First-principles data

According to GGA-PBEsol, Cd2SnSe2Te (Imm2) has a density of 6.931 g cm⁻³, a ⟨d$_{NN}$⟩ of 2.872 Å, a lattice constant a of 4.155 Å, a unit-cell edge length b of 5.855 Å, a unit-cell edge length c of 12.39 Å and a mean distance d$_{avg}$ of the 6 nearest atoms from the Cd site of 2.911 Å.
At the GGA-PBEsol level, ordered Hf$_{0.5}$Zr$_{0.5}$Se$_{2}$ (P2$_{1}$/m) (-2% uniaxial strain parallel to [100]) shows an effective mass of electrons of 0.35 mₑ.
According to GGA-PBE, PdNi2 (Immm) (-0.75% uniaxial strain along [001]) (remark: doubtful) has a uniaxial stress (+ tensile, − compressive) of -1.251 GPa.
At the rev-vdW-DF2 level, HgCl (I4/mmm) (remark: without LO-TO splitting) shows a top zone-centre optical mode of 255 1/cm. Experimentally, it has a highest zone-centre phonon of 279 cm⁻¹ (Raman and infrared spectroscopy).